Within MS-PBEl, Ti₂NbSiGe₅ [No. 5] (at 8 GPa) is found to have a density of states within about 0.2 eV of the Fermi level of 0.305 states/eV per atom.
Nb$_{5}$Te$_{4}$ [I4/m, no. 87] was studied in r²SCAN, where its density of states within about 0.2 eV of the Fermi level equals 0.571 states/eV per atom.
Within GGA-PBEsol, UPTe [I4/mmm, no. 139] is found to have a density of states within about 0.2 eV of the Fermi level of 2.005 states/eV per atom, a spin polarisation near the Fermi level of 72.35 % and a largest spin moment on one atom of 1.322 μB. As measured, it has an ordered moment of 1.44 μB (for U, at liquid helium temperature, by neutron diffraction).
Within GGA-PBEsol, L12 TiPd3 [Pm-3m] is found to have a density of states within about 0.2 eV of the Fermi level of 0.557 states/eV per atom, a mean Fermi velocity of 2.074 10⁵ m/s, a shear modulus (Hill average) of 102.4 GPa, a Young's modulus (Hill average) of 264.0 GPa, an elastic constant C11 of 307.3 GPa and an elastic constant C12 of 159.0 GPa.
Within r²SCAN, CoB [I4$_{1}$/amd, no. 141] ((001) biaxial strain, ε = +1%) (remark: doubtful: the average over energy may be far from the value at the Fermi level itself, and can even change the other way) is found to have a density of states within about 0.2 eV of the Fermi level of 0.621 states/eV per atom.
Within optB86b-vdW, PtAg$_{3}$ [Pm$\bar{3}$m, no. 221] (strained +1.2% in shear between [001] and [110]) is found to have a density of states within about 0.2 eV of the Fermi level of 0.281 states/eV per atom, a mean Fermi velocity of 8.558 10⁵ m/s, an energy relative to the unstrained cell of 0.368 meV/atom and a shear stress of 0.659 GPa.
Within WC, Mo$_{2}$Cu$_{3}$Ni$_{3}$ [P$\bar{6}$m2, no. 187] is found to have a density of states within about 0.2 eV of the Fermi level of 1.306 states/eV per atom.
CrPt4Ni3 [I4/mmm] was studied in GGA-PBEsol, where its density of states within about 0.2 eV of the Fermi level equals 1.406 states/eV per atom, its spin polarisation near the Fermi level equals -2.28 %, its largest spin moment on one atom equals 2.113 μB, its magnetocrystalline anisotropy (positive for an easy axis) equals -0.292 meV/atom, its magnetocrystalline anisotropy per volume (positive for an easy axis) equals -3.606 MJ/m³ and its orbital moment of the most magnetic element equals 0.077 μB.
Ti$_{3}$S$_{4}$Se$_{2}$ [P3m1, no. 156] (at the lattice parameters of W$_{3}$S$_{4}$Se$_{2}$) was studied in r2SCAN+D3(BJ), where its density of states within about 0.2 eV of the Fermi level equals 0.252 states/eV per atom.
Ti$_{2}$AuNiCu$_{2}$In$_{2}$ [P$\bar{4}$m2, no. 115] (at the lattice parameters of Zr$_{2}$AuNiCu$_{2}$In$_{2}$) was studied in r2SCAN+rVV10, where its density of states within about 0.2 eV of the Fermi level equals 0.337 states/eV per atom.
Ag2Al [Cmmm] was studied in r²SCAN, where its density of states within about 0.2 eV of the Fermi level equals 0.245 states/eV per atom.
Within r2SCAN+rVV10+SOC, VSn$_{2}$S$_{6}$ [R$\bar{3}$, no. 148] is found to have a density of states within about 0.2 eV of the Fermi level of 0.361 states/eV per atom.